Computed values

DFT-r2SCAN predicts that Zr2SSe2Te [Cm] (remark: doubtful: the gap is so narrow that the bands may be crossed or inverted) has a computed band gap of 0.03 eV.

DFT-r2SCAN predicts that ScMnFeCoC [Pmmm] has a computed band gap of 0.00 eV.

TM predicts that a (10-10) slab of SrMgAu2Ga2 [P-3m1] (15.4 Å film) has a computed band gap of 0.00 eV.

B3PW91 predicts that BeS [P42/mnm] has a computed band gap of 4.69 eV. Experimentally, BeS (F-43m) has a band gap of 5.5 eV.

HSEsol gives a (110) slab of BeCdSe2 [I-42d] (8.0 Å film) a computed band gap of 3.10 eV.

DFT-PBEsol predicts that a (100) slab of Nb2Pd [Fmmm] (7.2 Å film) has a computed band gap of 0.00 eV.

PBEsol+DMFT predicts that the (010) surface of CoFe2Se4 [C2/m] (3.5 Å film) has a computed band gap of 0.00 eV.

DFT-r2SCAN predicts that a (010) slab of silver antimony ditelluride (AgSbTe2) [C2/m] (4.3 Å film) has a computed band gap of 0.86 eV. Measurements on bulk AgSbTe2 (alloy, Fm-3m) find a band gap of 0.38 eV (infrared diffuse reflectance edge).

DFT-HSE06 predicts that a (11-20) film of Pt2Ag (about 12 Å thick ({110} on the underlying cubic axes)) has a computed band gap of 0.00 eV.

DFT-PBEsol predicts that TiNb2C2 [C2/c] has a computed band gap of 0.00 eV.

DFT-r2SCAN gives a (10-10) slab of Hf3IrAu2Al3 [P-62m] (11.6 Å film) a computed band gap of 0.00 eV.

DFT-HSE06 gives TaZn [P4/nmm] a computed band gap of 0.00 eV.

DFT-HSE06 predicts that the (010) surface of Pb5SnS6 [C2/m] (6.2 Å film) has a computed band gap of 0.00 eV.

DFT-r2SCAN gives a (100) film of SrAuP (about 8 Å thick (on the ordered crystal's own axes)) a computed band gap of 0.00 eV.

DFT-HSE06 predicts that a (10-10) slab of Pb6Se5Te [P-3m1] (11.3 Å film) has a computed band gap of 1.23 eV.

HSEsol gives Hf3TiS2Se6 [C2] a computed band gap of 0.75 eV.

DFT-HSE06 predicts that the (11-20) surface of U2SbN2 [P-3m1] (3.8 Å film) (remark: doubtful) has a computed band gap of 0.55 eV.

TM predicts that MnFeCo6Ga4 [I4/mmm] has a computed band gap of 0.00 eV.

DFT-r2SCAN predicts that In6GaBi [P4/mmm] has a computed band gap of 0.00 eV.

r2SCAN+SOC predicts that the (001) surface of Pd8AuIn2 [C2/m] (6.0 Å film) has a computed band gap of 0.00 eV.

HISS predicts that a (10-11) slab of Ta2W [P-3m1] (9.2 Å film) has a computed band gap of 0.00 eV.

DFT-HSE06 predicts that Ca6Cu6As3PSb2 [P-6] has a computed band gap of 0.30 eV.

BEEF-vdW gives a (101) slab of Ti2Ni [I4/mcm] (13.2 Å film) a computed band gap of 0.00 eV.

DFT-HSE06 predicts that a (100) slab of Rb5H3Cl2 [C2/m] (18.7 Å film) has a computed band gap of 2.80 eV.

DFT-HSE06 predicts that the (100) surface of Cr4Ru [I4/m] (12.8 Å film) has a computed band gap of 0.00 eV.

DFT-HSE06 gives Ta4CoSi [I422] a computed band gap of 0.00 eV.

DFT-HSE06 predicts that RbInP [C2/m] has a computed band gap of 1.11 eV.

DFT-r2SCAN gives a (001) slab of Nb4InTe4Se4 [F-43m] (11.0 Å film) a computed band gap of 0.00 eV.

BEEF-vdW predicts that a (11-20) film of Ir2CoAl (about 8 Å thick) has a computed band gap of 0.00 eV.

DFT-HSE06 gives CsCO3 [R-3c] a computed band gap of 0.00 eV.

LDA (VWN) gives Pt2CuZn [R-3m] a computed band gap of 0.00 eV.

DFT-HSE06 gives the (010) surface of ScMoB2 [Amm2] (8.1 Å film) a computed band gap of 0.00 eV.